formula, symmetry, system, functional, remark, result, measured
Cd2SnO4, Pbam, "lithium at the cadmium position, 1 in 8", DFT (r2SCAN), doubtful, net spin moment of the cell 1 μB, -
Ti2V2GaS8, Imm2, -, PBEsol+DMFT, -, largest lasting moment of a d shell in the paramagnet 2.240 μB; largest instantaneous moment of a d shell 2.631 μB, -
Hg3SeTe2, P3m1, -, HISS, -, calculated gap between filled and empty levels 0.000 eV, -
HfO2, C2/m, "(110) surface, 8.9 Å film", hybrid DFT (HSE06), -, electron affinity 1.99 eV, HfO2 (phase not stated): electron affinity 2.5 eV
Mn2Au9Ag, P4/mmm, "neutral manganese vacancy defect, 24-atom cell, from the pure elements", DFT (PBEsol), not the ground state, defect formation energy 0.29 eV, -
TiCoNi6, P4/mmm, "manganese at the nickel position (site 2 of 2), 1 in 24", DFT (r2SCAN), -, density of states within about 0.4 eV of the Fermi level 0.740 states/eV per atom; spin polarisation near the Fermi level -64.35 %; net spin moment of the cell 19.66 μB; largest spin moment on one atom 3.441 μB, -
12H polytype of CdI2, P-3m1, -, N12, -, calculated smallest direct gap 2.419 eV, "CdI2 (P63mc): smallest direct gap 3.8 eV (at an unstated temperature, by optical reflectivity, on a single crystal)"
Ti2V3Si4, P2_1/c, -, PBEsol+DMFT, -, largest lasting moment of a d shell in the paramagnet 0.193 μB; largest instantaneous moment of a d shell 1.857 μB; mass enhancement of the quasiparticles 1.207, -
Rb3KZn2Pb2, Pm, -, hybrid DFT (HSE06), -, lattice constant a 7.011 Å; lattice constant b 6.728 Å; lattice constant c 7.226 Å; density 4.291 g/cm³; mean distance to the nearest neighbour 3.273 Å; β of the conventional cell 107.4 °, -
BaH2O7Cl2, C2/c, "bromine at the chlorine position, 1 in 4", hybrid DFT (HSE06), -, lattice constant a 12.78 Å; lattice constant b 8.029 Å; lattice constant c 8.979 Å; mean distance from the doped site to its 3 nearest neighbours 1.645 Å; change in volume per atom 1.370 %, -
BaCuBiSe3, P21/m, "(010) surface, 10.4 Å film", DFT (PBEsol), -, ionization energy 4.23 eV, -
MgCrO4, C2/m, "neutral O interstitial, 24-atom cell", hybrid DFT (HSE06), -, calculated widest gap near the Fermi level 2.898 eV; calculated gap between filled and empty levels 2.898 eV, -
B2 PdCu, -, "rhenium at the copper position, 1 in 16", MS-B86bl, -, density of states within about 0.4 eV of the Fermi level 0.583 states/eV per atom, -
Pb4SSeTe2, C2/m, "(010) surface, 4.4 Å film", DFT (PBEsol), -, calculated smallest direct gap 1.390 eV, -
CrNi3S4, P-43m, -, DFT (LDA), -, density of states within about 0.4 eV of the Fermi level 0.799 states/eV per atom; spin polarisation near the Fermi level -5.99 %; largest spin moment on one atom 0.150 μB, -
RbFeS2O8, P-3, "neutral antisite iron on the sulfur sublattice, 36-atom cell, from the pure elements", r2SCAN+rVV10, not the ground state, defect formation energy 3.40 eV, -